First-principles data

Experimentally, Mg2Ge (Fm-3m) has a = 6.38 Å (300 K) and a density of 3.08 g/cm³ (antifluorite).
Task: estimate the DFT (r2SCAN) result for cubic magnesium germanide.
Answer: lattice parameter a 6.355 Å, mass density 3.138 g/cm³, average distance from each atom to its closest neighbor 2.752 Å and mean Mg–neighbor distance (4 nearest neighbors) 2.752 Å

Task: estimate the DFT (r2SCAN) result for ordered Ga0.2Al0.8P0.2Sb0.8 (space group R3m, No. 160) (under biaxial strain of +2% in the (0001) plane).
Answer: lattice parameter a 4.350 Å, cell parameter along the c axis 51.78 Å, mass density 4.085 g/cm³, average distance from each atom to its closest neighbor 2.599 Å, minimum distance from P to its nearest neighbors 2.378 Å and maximum first-shell P–neighbour separation r_max 2.589 Å

In the lab, TeO3 (R-3c) shows a = 4.9, c = 13.02 Å (powder X-ray diffraction) and a density of 5.07 g/cm³.
Q: What does DFT (r2SCAN) give for TeO3 (tellurium trioxide) (space group R-3c, No. 167)?
A: The lattice parameter a is 4.945 Å, the cell parameter along the c axis is 13.08 Å, the mass density is 6.317 g/cm³, the average distance from each atom to its closest neighbor is 1.917 Å, the minimum distance from O to its nearest neighbors is 1.917 Å and the maximum first-shell O–neighbour separation r_max is 1.917 Å.

Task: estimate the DFT-PBEsol result for ordered Cs0.5Rb0.5AsF4 (space group C2, No. 5).
Answer: lattice parameter a 12.57 Å, b 4.787 Å, cell parameter along the c axis 8.224 Å, mass density 3.584 g/cm³, average distance from each atom to its closest neighbor 2.025 Å and β angle of the conventional unit cell 103.1 deg

Task: estimate the DFT (r2SCAN) result for Ga2NSb (space group Pmc21, No. 26) (at 6 gigapascals).
Answer: lattice parameter a 3.613 Å, b 6.472 Å, cell parameter along the c axis 6.037 Å, mass density 6.473 g/cm³, average distance from each atom to its closest neighbor 2.124 Å and minimum distance from N to its nearest neighbors 1.949 Å

Q: What does DFT (r2SCAN) give for ordered In0.75Ga0.25P0.25As0.75 (space group P3m1, No. 156)?
A: The lattice parameter a is 4.195 Å, the cell parameter along the c axis is 13.84 Å, the mass density is 5.274 g/cm³ and the average distance from each atom to its closest neighbor is 2.545 Å.

Q: What does DFT-PBEsol give for BrHIn (space group C2/m, No. 12) (remark: doubtful)?
A: The lattice parameter a is 17.65 Å.

In the lab, CuGaS2 (I-42d) shows a = 5.35 Å (chalcopyrite, 300 K) and a density of 4.35 g/cm³ (gallite, calculated from X-ray cell).
Q: What does hybrid DFT (HSE06) give for chalcopyrite copper gallium disulfide (space group I-42d, No. 122)?
A: The lattice parameter a is 5.365 Å, the cell parameter along the c axis is 10.53 Å, the mass density is 4.324 g/cm³, the average distance from each atom to its closest neighbor is 2.301 Å, the minimum distance from Ga to its nearest neighbors is 2.293 Å and the maximum first-shell Ga–neighbour separation r_max is 2.293 Å.

Q: What does DFT (r2SCAN) give for BeCdSeTe (space group Pmm2, No. 25) (uniaxial [001] strain of +1.5%)?
A: The lattice parameter a is 4.033 Å, the b is 4.118 Å, the cell parameter along the c axis is 6.157 Å, the mass density is 5.327 g/cm³, the average distance from each atom to its closest neighbor is 2.449 Å and the minimum distance from Te to its nearest neighbors is 2.469 Å.

Task: estimate the r2SCAN+rVV10 result for MoS4Zr (space group Pmmn, No. 59).
Answer: lattice parameter a 3.343 Å, b 12.17 Å, cell parameter along the c axis 5.917 Å, mass density 4.352 g/cm³ and average distance from each atom to its closest neighbor 2.451 Å

Task: estimate the DFT (r2SCAN) result for CGeSi2 (space group P3m1, No. 156).
Answer: lattice parameter a 3.452 Å, cell parameter along the c axis 5.898 Å, mass density 3.843 g/cm³, average distance from each atom to its closest neighbor 2.039 Å, minimum distance from C to its nearest neighbors 1.915 Å and maximum first-shell C–neighbour separation r_max 2.065 Å

Q: What does hybrid DFT (HSE06) give for ordered Ga0.25Al0.75As0.5P0.25Sb0.25 (space group Pm, No. 6) (under biaxial strain of -0.5% in the (001) plane)?
A: The lattice parameter a is 7.013 Å, the b is 4.045 Å, the cell parameter along the c axis is 7.066 Å, the mass density is 3.979 g/cm³, the average distance from each atom to its closest neighbor is 2.445 Å and the minimum distance from As to its nearest neighbors is 2.446 Å.

Q: What does DFT-PBEsol give for BaRhCl6 (space group R-3m)?
A: The lattice parameter a is 9.124 Å, the cell parameter along the c axis is 8.020 Å, the mass density is 3.903 g/cm³ and the average distance from each atom to its closest neighbor is 2.417 Å.

Task: estimate the DFT (r2SCAN) result for ordered In0.5Al0.5P0.5Sb0.5 (space group Pmm2, No. 25) (under biaxial strain of -2% in the (001) plane).
Answer: lattice parameter a 4.127 Å, b 4.200 Å, cell parameter along the c axis 6.161 Å, mass density 4.580 g/cm³, average distance from each atom to its closest neighbor 2.511 Å and minimum distance from P to its nearest neighbors 2.421 Å

Experiment gives InP (F-43m) a = 5.87 Å (cubic, single crystal) and a density of 4.783 g/cm³ (zincblende).
Q: What does DFT (r2SCAN) give for InP (indium(III) phosphide)?
A: The lattice parameter a is 5.907 Å, the mass density is 4.699 g/cm³, the average distance from each atom to its closest neighbor is 2.558 Å and the min. NN distance for In is 2.558 Å.

Q: What does r2SCAN+D3(BJ) give for AsP5 (space group Cm, No. 8)?
A: The lattice parameter a is 10.69 Å, the b is 3.345 Å, the cell parameter along the c axis is 8.057 Å, the mass density is 3.113 g/cm³, the average distance from each atom to its closest neighbor is 2.251 Å and the β angle of the conventional unit cell is 121.7 deg.